Simulation summary

Within DFT (PBE), hexagonal HfSe in P6₃/mmc, hexagonal is found to have a density of 11.00 g/cm³, an energy above competing phases of 97 meV/atom, a cohesive energy of 5.58 eV/atom and a states at Fermi level of 0.30 per eV per atom.
CaMg2Pt in Cmcm was studied in DFT (PBEsol), where its phonon-limited resistivity at 300 K along the best direction equals 9.23 μΩ cm, its ratio of the highest to the lowest resistivity by direction equals 1.86 and its resistivity at 300 K of a square wire 8 nm wide equals 17.1 μΩ cm.
Within PBEsol, harmonic, orthorhombic ZrMoGe in Pnma, orthorhombic (element: Ge) is found to have a root-mean-square displacement of Ge along one axis at 298 K by PBEsol of 0.061 Å.
monoclinic Mg₂TaN₃ in C2/m, monoclinic was studied in an independent-particle absorption spectrum (r2SCAN, shifted to HSE06's gap), where its electronic permittivity by independent particles equals 7.01, its spread of the onset of absorption between polarisations equals 0.32 eV and its theoretical height of the onset of absorption above the band gap equals 1.08 eV.
rhombohedral Na₃YI₆ in R3, rhombohedral was studied in r2SCAN+rVV10, where its density equals 4.05 g/cm³, its energy above competing phases equals 21 meV/atom and its cohesive energy equals 3.16 eV/atom.
monoclinic OsSb₂Te in P2₁/c, monoclinic was studied in r2SCAN+rVV10, where its density equals 9.19 g/cm³, its energy above competing phases equals -33 meV/atom and its cohesive energy equals 4.31 eV/atom.
orthorhombic Li₂Zn₃O₄ in Pmm2, orthorhombic was studied in hybrid DFT (HSE06), where its theoretical band gap equals 3.18 eV.
Within DFT (r2SCAN), AlTi4N5 in P4/nmm is found to have a formation energy of -1.82 eV/atom.
Within r2SCAN+rVV10, hexagonal Ca₃TlN in P6₃/mmc, hexagonal is found to have a formation energy of -0.77 eV/atom.
orthorhombic Ra₅Ac in Cmmm, orthorhombic was studied in DFT (r2SCAN), where its theoretical band gap equals 0.00 eV.
monoclinic N2O4 in P21/c was studied in r2SCAN+D4, where its density equals 2.00 g/cm³ and its energy above competing phases equals -65 meV/atom. In the lab, N2O4 (solid, Im-3) shows a density of 1.979 g/cm³ (78 K).
hexagonal Nb₄AlGeC₂ in P6̄m2, hexagonal was studied in DFT (r2SCAN), where its volume equals 14.4 Å³/atom.
Within DFT (r2SCAN), post-perovskite MgGeO3 in Cmcm is found to have a magnetic moment of 0.00 μB/atom.
Within r2SCAN+rVV10, for the best-conducting or the mean polarisation, Cs4PtAu3 in P-6m2 is found to have an energy of the lowest plasmon for the best-conducting or the mean polarisation of 4.27 eV.
trigonal BaSr₂Sb₂ in P3̄m1, trigonal was studied in hybrid DFT (HSE06), where its theoretical band gap equals 1.65 eV.
Within DFT (PBEsol), orthorhombic Ta₂Co₂NiGe in Cmcm, orthorhombic is found to have a density of 13.21 g/cm³ and a states at Fermi level of 0.90 per eV per atom.
Within DFT (PBEsol), rhombohedral Ti₂CO in R3̄m, rhombohedral is found to have a resistivity at 300 K of 13.4 μΩ cm.
Within DFT (r2SCAN), trigonal K₂SnAs₂S₆ in P3̄, trigonal is found to have a density-of-states mass of the electrons of 0.59 mₑ, an electron mass in the lightest direction of 0.48 mₑ, an electron mass in the heaviest direction of 1.06 mₑ, an electrons' distance to the next band at their edge of 1.56 eV, a density-of-states mass of the holes of 6.28 mₑ and a hole mass in the lightest direction of 1.45 mₑ.
Within DFT (r2SCAN), trigonal ThBe₂Sn₂ in P3̄m1, trigonal is found to have a volume of 21.5 Å³/atom.
CsZnSb in P63/mmc was studied in r2SCAN+rVV10, where its density equals 4.97 g/cm³, its energy above competing phases equals -80 meV/atom and its cohesive energy equals 2.26 eV/atom.
Within rev-vdW-DF2, monoclinic Zr₂TiBr₆ in Cm, monoclinic is found to have a volume of 24.1 Å³/atom.
Within hybrid DFT (HSE06), rhombohedral Ba₂B₃S₆Br in R32, rhombohedral is found to have a theoretical band gap of 3.99 eV.
Within DFT (r2SCAN), orthorhombic SrBr₂ in Pca2₁, orthorhombic is found to have a volume of 34.3 Å³/atom. As measured, SrBr2 (P4/n) has a volume of 32.08 Å³/atom (diffraction).
Within DFT (r2SCAN), Ta2VO6 in P42/mnm is found to have a theoretical band gap of 0.51 eV.